Within DFT (PBE), Zn2SSe [P63mc] is found to have a computed width of the largest electronic gap close to EF of 1.348 eV and a computed HOMO-LUMO gap of 1.348 eV.
A nitrogen substitutional on oxygen (site 4 of 4) in KLaTi2O6 [No. 25] (on 1 of 24 sublattice sites) was studied in DFT (PBEsol), where its computed width of the largest electronic gap close to EF equals 0.936 eV and its computed HOMO-LUMO gap equals 0.233 eV.
Within HSE06@PBE, a neutral Ge-on-Si antisite (site 2 of 2) in GeSi3O8 [Immm] (36-atom cell) is found to have a computed width of the largest electronic gap close to EF of 5.418 eV and a computed HOMO-LUMO gap of 5.418 eV.
Within HSE06@PBE, neutral antisite phosphorus on the gallium sublattice in In3GaP4 [No. 38] (32 atoms per supercell) is found to have a computed width of the largest electronic gap close to EF of 0.602 eV and a computed HOMO-LUMO gap of 0.602 eV. Measurements on In0.75Ga0.25P (P63mc) find a band gap of 1.6 eV (nanostructure, 10 K, photoluminescence assigned to band-to-band emission).
zinc-blende SiGe [F-43m] was studied in HSEsol, where its computed width of the largest electronic gap close to EF equals 1.117 eV and its computed HOMO-LUMO gap equals 1.117 eV. As measured, Si0.5Ge0.5 (alloy, amorphous) has an optical gap of 1.45 eV (film, hydrogenated a-Si,Ge:H, about 50 at.% Ge, glow discharge, Tauc plot).
Sn substituting for Sc in ScInAl2N4 [I-4] (1 in 4) was studied in r2SCAN meta-GGA, where its computed width of the largest electronic gap close to EF equals 2.446 eV and its computed HOMO-LUMO gap equals 0.000 eV.
A 2D sheet of germanium phosphide (GeP) was studied in HSE06 hybrid DFT, where its computed width of the largest electronic gap close to EF equals 2.369 eV and its computed HOMO-LUMO gap equals 2.369 eV.
Pb3S2Se [No. 164] was studied in HSE06 hybrid DFT, where its computed width of the largest electronic gap close to EF equals 0.732 eV and its computed HOMO-LUMO gap equals 0.732 eV.
Within PBE+D3(BJ), a sulfur substitutional on nitrogen (next to 1 Si) in zinc silicon nitride (ZnSiN2) [No. 160] (on 1 of 14 sublattice sites) is found to have a computed width of the largest electronic gap close to EF of 0.423 eV and a computed HOMO-LUMO gap of 0.000 eV.
Within HSE06@PBE, Mg5ZnO6 [P2/m] is found to have a computed width of the largest electronic gap close to EF of 5.258 eV and a computed HOMO-LUMO gap of 5.258 eV.
Within DFT (PBE), an arsenic substitutional on selenium in Ca2SeTe [No. 166] (on 1 of 7 sublattice sites) (remark: doubtful: the moment doesn't fit the electron count, so bands are partly filled on this k-mesh) is found to have a computed width of the largest electronic gap close to EF of 1.422 eV and a computed HOMO-LUMO gap of 0.000 eV.
Within r2SCAN meta-GGA, neutral antisite vanadium on the hafnium sublattice in HfVO4 [No. 31] (24 atoms per supercell) is found to have a computed width of the largest electronic gap close to EF of 0.723 eV and a computed HOMO-LUMO gap of 0.155 eV.